Calculated properties

1. K4Ta2Se9 in No. 2: r²SCAN volume 32.0 Å³ per atom
2. NiZn15Si16P32 in No. 3: r²SCAN largest atomic moment 1.10 μB, magnetisation 0.00 T, lead of parallel spins over the best other order -9 meV per magnetic atom
3. Cs2Ta3W3Te4S8 in Pmm2, (100) surface: r²SCAN adsorption energy of whole H2 in r2SCAN -0.06 eV
4. Zn26SnTe27 in No. 8, (201) facet: r2SCAN+rVV10 surface energy 0.48 J/m²
5. Co8AlTi3TcSi16O51 in No. 1: r2SCAN+U+rVV10 (remark: the magnetic order is undecided) largest atomic moment 2.57 μB, magnetisation 0.18 T, lead of parallel spins over the best other order -9 meV per magnetic atom
6. La2AcNi6B6C3 in No. 69: r²SCAN calculated band gap 0.00 eV
7. MgHgSi2P4 in No. 82: DD-RSH-CAM with spin-orbit coupling calculated excess of the least direct gap over the band gap by DD-RSH-CAM 0.00 eV
8. Ba3PtTe2 in Fddd, (100) surface: the study of adsorption in HSE06+D4 (starting from r2SCAN's structures) adsorption energy of H by HSE06+D4 -0.02 eV
9. Ag4Nb5MoO15F5 in P1, (100) surface: r2SCAN+rVV10 semilocal ionisation energy 8.38 eV, semilocal electron affinity 6.69 eV
10. LiYGe in P-62m: HSE calculated band gap 0.00 eV
11. Na2Si2O5 in Aem2: a learned potential, on a structure that the potential relaxed and DFT didn't volume by a learned potential, on a structure that it relaxed and DFT didn't 13.97 Å³ per atom, formation energy by a learned potential, on a structure that it relaxed and DFT didn't -2.851 eV per atom, energy above rivals by a learned potential, on a structure that it relaxed and DFT didn't 14 meV per atom [expt.: Na2Si2O5 (P21/c): volume = 12.80 Å³/atom (diffraction); Na2Si2O5 (phase not stated): formation enthalpy = -2398 kJ/mol (298 K)]
12. NbMnSi in No. 62: r²SCAN largest atomic moment 2.39 μB, magnetisation 0.58 T, size of the spin polarisation at Fermi level 27 %, lead of parallel spins over the best other order 41 meV per magnetic atom
13. K2Ir3Sb3 in P63/mcm: r2SCAN+rVV10 calculated least direct gap 1.10 eV
14. RaBi2Te4 in No. 166: r2SCAN+rVV10 density 7.21 g/cm³, energy above competing phases 76 meV/atom, cohesive energy 3.08 eV/atom
15. Co2Ni5Ga4Sb4 in No. 166: r²SCAN density 8.62 g/cm³, energy above competing phases 47 meV/atom, cohesive energy 3.86 eV/atom, states at Fermi level 0.41 per eV per atom
16. Ga2O3 in No. 169, (11-20) facet: r²SCAN ionization potential 7.03 eV
17. Na5Ca7Co4N12 in Pm, neutral N vacancy: GGA-PBEsol change of the net moment by a vacancy -0.45 μB
18. NdAl3C3 in No. 160, (11-20) facet: r2SCAN+rVV10 (remark: 4f levels left out) ionization potential 3.65 eV
19. Ni3Al2Si in No. 164: r²SCAN density 6.29 g/cm³, energy above competing phases 22 meV/atom, cohesive energy 4.89 eV/atom, states at Fermi level 0.30 per eV per atom
20. CuZn19SnGe19N40 in No. 1, neutral V_Cu, under copper-rich conditions: r²SCAN defect formation energy 2.97 eV
21. Ni3SnGe in No. 51: r²SCAN energy of formation -0.23 eV per atom
22. Ba2CaBeO4 in No. 14: r2SCAN+rVV10 net moment 0.00 μB per atom
23. Cu2HfI6 in No. 12: r2SCAN+D4 calculated least direct gap 1.70 eV
24. Ru2GaAs in No. 4: r2SCAN+rVV10 energy of formation -0.29 eV per atom